| Formula | Space group | System | experimental value | Functional | Remark | Result |
|---|---|---|---|---|---|---|
| Ag₃Sn | No. 221 | - | - | PBEsol | doubtful | density of states within about 0.2 eV of the Fermi level 0.287 states/eV per atom |
| NiAs-type SnCu | - | +1% axial strain in the [0001] direction | - | PBEsol | - | density of states within about 0.2 eV of the Fermi level 0.332 states/eV per atom; mean Fermi velocity 11.49 10⁵ m/s; Drude plasma energy (mean over directions) 8.179 eV; Drude plasma energy (in the basal plane) 8.491 eV; Drude plasma energy (along c) 7.518 eV; resistivity times mean free path, ρλ (mean over directions) 9.056 10⁻¹⁶ Ω m² |
| ordered Ta₀.₅Nb₀.₅ | No. 221 | cell parameters taken from TaMo | - | PBE | - | density of states within about 0.2 eV of the Fermi level 1.381 states/eV per atom; mean Fermi velocity 5.656 10⁵ m/s; Drude plasma energy (mean over directions) 9.589 eV; resistivity times mean free path, ρλ (mean over directions) 3.826 10⁻¹⁶ Ω m² |
| α-Ti | P63/mmc | +0.8% biaxial strain in the (0001) plane | unstrained Ti (P63/mmc): plasma energy = 2.52 eV (Drude fit by eye to infrared optical constants) | AM05 | - | density of states within about 0.2 eV of the Fermi level 1.087 states/eV per atom; mean Fermi velocity 2.710 10⁵ m/s; Drude plasma energy (mean over directions) 3.943 eV; Drude plasma energy (in the basal plane) 3.952 eV; Drude plasma energy (along c) 3.925 eV; resistivity times mean free path, ρλ (mean over directions) 11.30 10⁻¹⁶ Ω m² |
| HfRh₃ | No. 221 | - | - | PBE | - | density of states within about 0.2 eV of the Fermi level 0.853 states/eV per atom; mean Fermi velocity 4.412 10⁵ m/s |
| NiAs-type NiBi | P63/mmc | - | - | PBEsol | - | density of states within about 0.2 eV of the Fermi level 0.631 states/eV per atom; mean Fermi velocity 6.079 10⁵ m/s; shear modulus (Hill average) 44.03 GPa; Young's modulus (Hill average) 116.0 GPa; elastic constant C11 154.2 GPa; elastic constant C12 76.36 GPa |
| NaAlGe | P4/nmm | - | - | PBE | - | density of states within about 0.2 eV of the Fermi level 0.148 states/eV per atom |
| B1 LaTe | - | (111)-plane biaxial strain: -3% | - | r2SCAN | - | density of states within about 0.2 eV of the Fermi level 0.631 states/eV per atom; mean Fermi velocity 6.832 10⁵ m/s; energy relative to the unstrained cell 8.446 meV/atom; mean in-plane stress, positive in tension -1.379 GPa |